Computed values

ZnSiN2 in R-3m, +0.5% uniaxial strain along [11-20] | r²SCAN | lattice constant c 14.90 Å | density 5.872 g/cm³ | mean distance to the nearest neighbour 1.981 Å | shortest distance from Si to its first shell of neighbours 1.910 Å | longest distance from Si to its first shell of neighbours 1.921 Å | mean transverse strain -0.102 %
RbLaIn₂Cl₆ in R3, under biaxial strain of -0.8% in the (10-10) plane | r²SCAN | lattice constant c 19.02 Å | density 3.098 g/cm³ | mean distance to the nearest neighbour 2.898 Å | shortest distance from La to its first shell of neighbours 2.779 Å | longest distance from La to its first shell of neighbours 2.831 Å | strain normal to the (10-10) plane 1.024 %
1T-SnSe2 in P-3m1, +2% uniaxial strain along [0001] | r2SCAN+D3(BJ) (remark: doubtful: two programs disagree under rev-vdW-DF2) | lattice constant c 6.347 Å [expt.: unstrained SnSe2 (P-3m1): c = 6.125 Å (single crystal)]
BaSeSO₆ in R3 | rVV10 (remark: doubtful) | lattice constant c 16.83 Å
cadmium cyanamide in R-3m, uniaxial [11-20] strain of -1.5% | r²SCAN | lattice constant c 14.59 Å | density 4.821 g/cm³ | mean distance to the nearest neighbour 1.511 Å | shortest distance from C to its first shell of neighbours 1.227 Å | longest distance from C to its first shell of neighbours 1.227 Å | mean transverse strain 0.428 % [expt.: unstrained CdCN2 (R-3m): a = 3.532, c = 14.555 Å (diffraction)]
Cs₂MgH₄ in I4/mmm, under biaxial strain of +1.2% in the (100) plane | r²SCAN | lattice constant c 15.02 Å | density 3.509 g/cm³ | mean distance to the nearest neighbour 2.320 Å | shortest distance from Mg to its first shell of neighbours 1.943 Å | longest distance from Mg to its first shell of neighbours 2.172 Å | strain normal to the (100) plane -0.624 % [expt.: unstrained Cs2MgH4 (I4/mmm): a = 4.326, c = 14.76 Å (X-ray and neutron powder diffraction at ambient conditions)]
Nb₄W in I4/m, under biaxial strain of -0.75% in the (001) plane | GGA-PBEsol | lattice constant c 3.203 Å | density 10.88 g/cm³ | mean distance to the nearest neighbour 2.773 Å | shortest distance from Nb to its first shell of neighbours 2.762 Å | longest distance from Nb to its first shell of neighbours 3.315 Å | strain normal to the (001) plane 0.891 %
K2NiF4-type Sr₂MnO₄, under biaxial strain of -1.2% in the (100) plane | r²SCAN (remark: not the ground state) | lattice constant c 12.31 Å | density 5.542 g/cm³ | mean distance to the nearest neighbour 2.059 Å | shortest distance from Sr to its first shell of neighbours 2.461 Å | longest distance from Sr to its first shell of neighbours 2.680 Å | strain normal to the (100) plane 0.669 % [expt.: unstrained Sr2MnO4 (β, K2NiF4 type, I4/mmm): a = 3.787, c = 12.496 Å]
ordered ReS₁.₅Se₀.₅ in Pm | r2SCAN+D3(BJ) (remark: doubtful) | lattice constant c 6.473 Å
Lu₂Al₂GaN₅ in R-3m, uniaxial [1-100] strain of -3.6% | r²SCAN | lattice constant c 37.77 Å | density 8.696 g/cm³ | mean distance to the nearest neighbour 2.072 Å | shortest distance from N to its first shell of neighbours 2.022 Å | longest distance from N to its first shell of neighbours 2.299 Å | mean transverse strain 1.148 %
CoPt₄Ni in P4/mmm, uniaxial [100] strain of +1.5% | GGA-PBEsol | lattice constant c 11.12 Å | density 18.14 g/cm³ | mean distance to the nearest neighbour 2.598 Å | shortest distance from Co to its first shell of neighbours 2.605 Å | longest distance from Co to its first shell of neighbours 2.741 Å | mean transverse strain -0.465 %
ordered MgSe₀.₅Te₀.₅ in I-42d, under biaxial strain of -0.75% in the (100) plane | r²SCAN | lattice constant c 12.26 Å | density 3.584 g/cm³ | mean distance to the nearest neighbour 2.632 Å | shortest distance from Se to its first shell of neighbours 2.582 Å | longest distance from Se to its first shell of neighbours 2.584 Å | strain normal to the (100) plane 0.996 %